Computed values

Ni4AuSn3 (space group P4/mmm)
functional: SevenNet-l3i5 (machine-learned potential)
remark: without LO-TO splitting
maximum zone-center phonon frequency (no LO-TO splitting): 159 cm⁻¹

In4B2P3As3 (space group P3m1), under an applied pressure of 4 GPa
functional: DFT-PBEsol
lowest q = 0 optical phonon frequency ν_opt (minus sign if imaginary): 20.46 cm⁻¹

Sn2SiC (space group P3m1), +2% strain applied along the [0001] axis
functional: DFT-HSE06
lowest q = 0 optical phonon frequency ν_opt (minus sign if imaginary): 65.24 cm⁻¹

Au2Al (space group I4/mcm)
functional: DFT-HSE06
remark: doubtful: it includes the strain energy of another functional's geometry
E_form: -0.23 eV atom⁻¹
observed: Au2Al (γ): formation enthalpy -104.7 kJ/mol

PbRhF6 (space group R-3)
functional: SevenNet-l3i5 (machine-learned potential)
Hill-averaged shear modulus GH: 11.47 GPa
Hill Young's modulus EH: 28.44 GPa
elastic constant C11: 28.42 GPa
elastic constant C12: 4.52 GPa
elastic constant C13: 17.30 GPa
elastic constant C33: 45.42 GPa

Na2HgSe2 (space group I4/mmm)
functional: DFT-PBEsol
E_form: -0.70 eV atom⁻¹

In2Ga2P3As (space group Cmm2)
functional: DFT-r2SCAN
E_form: -0.41 eV atom⁻¹

LiCuSc2Te4 (space group I-42m)
functional: DFT (LDA)
average volume per atom: 29.8 A^3/atom

stannite Cu2HgSiTe4 (space group I-42m), +3% biaxial strain in the (110) plane
functional: HISS+SOC
calculated minimum direct band gap: 0.795 eV
strain energy Es: 15.79 meV per atom
direction-averaged in-plane stress σip (positive for tension): 2.914 GPa

palladium monogermanide (space group P4/nmm)
functional: MACE-MPA-0 (machine-learned potential)
E_form: -0.39 eV atom⁻¹

LiHgBiF6 (space group P3), +0.5% strain applied along the [0001] axis
functional: DFT-HSE06
calculated minimum direct band gap: 5.500 eV

Mo2PdSi3 (space group Amm2), on the lattice of Mo2GeSi3
functional: DFT-PBEsol
lowest q = 0 optical phonon frequency ν_opt (minus sign if imaginary): 40.15 cm⁻¹

Ti2AsS2 (space group C2/m)
functional: r2SCAN+D3(BJ)
calculated VBM–CBM gap: 0.00 eV

LaCd2SnGe (space group I4mm), on the lattice of LaAg2SnGe
functional: r2SCAN+SOC
calculated VBM–CBM gap: 0.00 eV

tellurium dioxide (space group Fdd2), biaxial ε∥ = +3%, (001) plane
functional: DFT-PBEsol
lowest q = 0 optical phonon frequency ν_opt (minus sign if imaginary): 132.1 cm⁻¹
ε∞ (isotropic average): 5.078
n∞ (orientational average): 2.253
observed: unstrained TeO2 (alpha, tetragonal paratellurite, P41212): electronic permittivity 5.38 (single crystal, along c, 300 K, FT-IR reflectance); unstrained TeO2 (phase not stated): refractive index 2.26 (single crystal, at 630 nm, anomalous Bragg diffraction geometry)

rock-salt InAs (space group Fm-3m), +2% biaxial strain in the (001) plane, other dimensions held
functional: GFN1-xTB (tight binding)
lowest q = 0 optical phonon frequency ν_opt (minus sign if imaginary): 177.1 cm⁻¹

SrZn3Al (space group I4mm)
functional: r2SCAN+rVV10
electronic DOS in a window of about ±0.2 eV centered on the Fermi energy: 0.432 states/eV per atom

TiInSb (space group P4/nmm)
functional: DFT-r2SCAN
E_form: -0.22 eV atom⁻¹

LuSc3S3O4 (space group Amm2)
functional: DFT-HSE06
remark: doubtful: the cell and its end members may not have kept one structure
mixing enthalpy with respect to Amm2 Lu4S3O4 and Amm2 Sc4S3O4: 18.83 meV per atom

RuC2 (space group Immm)
functional: DFT-r2SCAN
electronic DOS in a window of about ±0.4 eV centered on the Fermi energy: 0.261 states/eV per atom
frequency of the highest optical mode at Γ in the computed cell: 1400 cm⁻¹

Nb2Al (space group I4/mmm), lattice parameters set to Nb2In values
functional: DFT-PBEsol
lowest q = 0 optical phonon frequency ν_opt (minus sign if imaginary): 161.9 cm⁻¹

Pb3Zn2Te5 (space group I-4m2)
functional: DFT-r2SCAN
conduction-band effective mass: 1.17 m₀

wurtzite cadmium telluride (space group P63mc), biaxial ε∥ = +2%, (11-20) plane
functional: DFT-HSE06
unit-cell edge length a: 4.686 Å
unit cell dimension c: 7.750 Å
ρ: 5.514 g cm⁻³
average distance from each atom to its closest neighbor: 2.855 Å
shortest Cd–neighbor distance in the first coordination shell: 2.855 Å
maximum distance from Cd to its first-shell neighbors: 2.878 Å
observed: unstrained CdTe (hexagonal, P63mc): a = 4.57, c = 7.47 Å; unstrained CdTe (wurtzite, P63mc): density 5.9 g/cm³ (300 K)

MgPd5 (space group Cmmm), under an applied pressure of 1.5 GPa
functional: DFT (LDA)
electronic DOS in a window of about ±0.2 eV centered on the Fermi energy: 0.995 states/eV per atom

trigonal LN
functional: HISS
average volume per atom: 10.4 A^3/atom
observed: volume 10.63 Å³/atom (293 K, diffraction)

AlB4N4P (space group R3m)
functional: DFT-PBEsol
remark: without LO-TO splitting
maximum zone-center phonon frequency (no LO-TO splitting): 1120 cm⁻¹

Ga2B2As3Sb (space group R3m)
functional: DFT-PBEsol
ρ: 5.522 g cm⁻³
average distance from each atom to its closest neighbor: 2.208 Å
unit-cell edge length a: 3.763 Å
unit cell dimension c: 37.35 Å
average first-shell bond length around the As site: 2.272 Å

Ni7Al (space group I4/mmm), biaxial ε∥ = -0.75%, (100) plane
functional: MS-B86bl
total magnetic moment per atom: 0.43 Bohr magnetons per atom

LaRh2GaGe (space group I4mm)
functional: DFT-r2SCAN
electronic DOS in a window of about ±0.2 eV centered on the Fermi energy: 0.474 states/eV per atom
direction-averaged Drude plasma frequency: 4.276 eV
ωp (basal plane): 3.324 eV
bare c-axis plasma frequency ωp,c: 5.724 eV
⟨ρλ⟩ (orientational average): 15.10 10⁻¹⁶ Ω m²
basal-plane resistivity scaling figure of merit (ρ0λ): 23.30 10⁻¹⁶ Ω m²

germanium carbide (space group P42/mnm)
functional: GFN1-xTB (tight binding)
lowest q = 0 optical phonon frequency ν_opt (minus sign if imaginary): 57.06 cm⁻¹

CaCuGeSi2 (space group I4mm), lattice parameters set to CaPtGeSi2 values
functional: DFT-r2SCAN
electrical resistivity at 300 K: 25.0 μΩ-cm

Sc3HfZr2Ru6 (space group Immm)
functional: optB86b-vdW
remark: doubtful: it includes the strain energy of another functional's geometry
E_form: -0.67 eV atom⁻¹